{"compound": "Cr5Cu4Ge4", "space_group": "#87", "method": "PBE", "volume [Å³ per atom]": 13.8}
{"compound": "KLaTi2O6", "space_group": "#123", "system": "[100], [001] shear strain component = +1.2%", "method": "TPSS", "theoretical band gap [eV]": 1.95}
{"compound": "TaSnTe4", "space_group": "P2/m", "method": "PBE+D3(BJ)", "mean distance from the Te site to its 3 nearest neighbours [Å]": 2.898}
{"compound": "γ-Ge3N4", "space_group": "#227", "method": "HSE06@PBE", "theoretical smallest direct gap [eV]": 3.404}
{"compound": "3R-WS2", "space_group": "R3m", "method": "rev-vdW-DF2", "volume [Å³ per atom]": 18.0, "observed": "volume 17.74 Å³/atom (diffraction)"}
{"compound": "CaHBr", "system": "ultrathin sheet", "method": "PBE+SOC", "mean electron effective mass [electron masses]": 0.57}
{"compound": "PdPt2Ni", "space_group": "#47", "system": "uniaxial strain ε = -3.6% along [010]", "method": "PET-OMat-S (machine-learned potential)", "volume [Å³ per atom]": 14.3}
{"compound": "cubic CsPbBr3", "space_group": "#221", "system": "uniaxial strain ε = +1.6% along [111]", "method": "GW (G₀W₀@LDA)", "theoretical band gap [eV]": 2.69}
{"compound": "B2 SiRu", "system": "in the unit cell of AlRu", "method": "PBEsol", "bulk modulus [GPa]": 198}
{"compound": "ZrSe2", "space_group": "P42/nmc", "method": "HSEsol", "theoretical band gap [eV]": 1.10, "observed": "ZrSe2 (P-3m1): optical gap 1.2 eV (nominal composition, actually Se-deficient, optical measurements)"}
{"compound": "ZrPt2NiSi4", "space_group": "#6", "system": "uniaxial strain ε = +2.4% along [001]", "method": "PBEsol", "volume [Å³ per atom]": 15.3}
{"compound": "Fe5Ni", "space_group": "#166", "system": "(11-20) biaxial strain, ε = -1.6%", "method": "MACE-MPA-0 (machine-learned potential)", "energy relative to the unstrained cell [meV/atom]": 0.689, "mean in-plane stress, positive in tension [GPa]": -0.647}